{"compound": "MgVF6", "space_group": "#123", "system": "P4/mmm order with 33% unlike pairs", "method": "DFT (r2SCAN)", "density [g/cc]": 2.739, "average nearest-neighbor distance [Å]": 1.854}
{"compound": "Nb6FeAl2", "space_group": "P-62m", "method": "DFT (r2SCAN)", "density [g/cc]": 7.304, "average nearest-neighbor distance [Å]": 2.625, "lattice constant a [Å]": 7.285, "unit cell dimension c [Å]": 3.300, "mean Al-site bond distance (CN = 9) [Å]": 2.759}
{"compound": "Ti4CrMoFe2", "space_group": "#123", "method": "DFT (r2SCAN)", "density [g/cc]": 6.813, "average nearest-neighbor distance [Å]": 2.594, "lattice constant a [Å]": 4.229, "unit cell dimension c [Å]": 6.149, "mean Fe-site bond distance (CN = 8) [Å]": 2.572}
{"compound": "CaZnGe", "space_group": "#194", "method": "DFT (PBEsol)", "density [g/cc]": 4.705, "average nearest-neighbor distance [Å]": 2.693, "lattice constant a [Å]": 4.249, "unit cell dimension c [Å]": 8.042, "mean Ca-site bond distance (CN = 12) [Å]": 3.172}
{"compound": "MgCo2Si", "space_group": "#225", "method": "DFT (PBEsol)", "density [g/cc]": 6.304, "average nearest-neighbor distance [Å]": 2.442, "lattice constant a [Å]": 5.640, "mean Mg-site bond distance (CN = 8) [Å]": 2.442}
{"compound": "Cs3KRb2Se6", "space_group": "#44", "method": "DFT (PBEsol)", "density [g/cc]": 3.455, "average nearest-neighbor distance [Å]": 2.934, "lattice constant a [Å]": 7.311, "unit cell dimension b [Å]": 15.51, "unit cell dimension c [Å]": 9.175, "average distance from the Se site to its first coordination shell [Å]": 2.396}
{"compound": "mercury(II) selenide", "space_group": "#62", "method": "HSE06+D3", "density [g/cc]": 8.071, "average nearest-neighbor distance [Å]": 2.482, "lattice constant a [Å]": 7.456, "unit cell dimension b [Å]": 6.718, "unit cell dimension c [Å]": 4.593, "mean Se-site bond distance (CN = 2) [Å]": 2.486, "experiment": "HgSe (sphalerite, F-43m): density 8.25 g/cm³"}
{"compound": "B5P2AsSb2", "space_group": "#160", "system": "R3m order with 12% unlike pairs", "method": "hybrid DFT (HSE06)", "density [g/cc]": 4.996, "average nearest-neighbor distance [Å]": 2.036, "lattice constant a [Å]": 3.440, "unit cell dimension c [Å]": 84.55}
{"compound": "K4HF3", "space_group": "Pm-3m", "method": "hybrid DFT (HSE06)", "density [g/cc]": 2.224, "average nearest-neighbor distance [Å]": 2.715, "lattice constant a [Å]": 5.430, "mean K-site bond distance (CN = 6) [Å]": 2.715}
{"compound": "cobalt monoaluminide", "space_group": "#166", "method": "DFT (PBEsol)", "density [g/cc]": 5.971, "average nearest-neighbor distance [Å]": 2.465, "lattice constant a [Å]": 2.682, "unit cell dimension c [Å]": 11.50, "smallest separation between any cobalt atom and another atom [Å]": 2.465, "experiment": "CoAl (Pm-3m): density 6.1 g/cm³"}
{"compound": "Cs2Na3Br5", "space_group": "#12", "method": "DFT (r2SCAN)", "density [g/cc]": 3.483, "average nearest-neighbor distance [Å]": 3.043, "lattice constant a [Å]": 16.05, "unit cell dimension b [Å]": 4.644, "unit cell dimension c [Å]": 11.44, "conventional unit cell angle β [°]": 124.8}
{"compound": "Rb2LiGaF6", "space_group": "#225", "method": "DFT (PBEsol)", "density [g/cc]": 4.437, "average nearest-neighbor distance [Å]": 2.136, "lattice constant a [Å]": 8.150, "mean Rb-site bond distance (CN = 12) [Å]": 2.884, "experiment": "a = 8.208 Å (powder, X-ray diffraction)"}
{"compound": "Sc5PAs4", "space_group": "#71", "method": "DFT (r2SCAN)", "density [g/cc]": 4.556, "average nearest-neighbor distance [Å]": 2.712, "lattice constant a [Å]": 3.851, "unit cell dimension b [Å]": 5.452, "unit cell dimension c [Å]": 19.29, "mean Sc-site bond distance (CN = 6) [Å]": 2.726}
{"compound": "V4WC4O", "space_group": "#166", "method": "DFT (r2SCAN)", "density [g/cc]": 8.034, "average nearest-neighbor distance [Å]": 2.070, "lattice constant a [Å]": 2.957, "unit cell dimension c [Å]": 36.98, "mean O-site bond distance (CN = 6) [Å]": 2.211}
{"compound": "La4CuAg5", "space_group": "#38", "method": "DFT (r2SCAN)", "density [g/cc]": 7.479, "average nearest-neighbor distance [Å]": 2.896, "lattice constant a [Å]": 4.741, "unit cell dimension b [Å]": 3.824, "unit cell dimension c [Å]": 28.37, "mean Cu-site bond distance (CN = 3) [Å]": 2.632}
{"compound": "HfTi2Se6", "space_group": "C2/m", "method": "DFT (r2SCAN)", "density [g/cc]": 5.683, "average nearest-neighbor distance [Å]": 2.539, "lattice constant a [Å]": 12.64, "unit cell dimension b [Å]": 4.890, "unit cell dimension c [Å]": 8.311, "conventional unit cell angle β [°]": 121.7}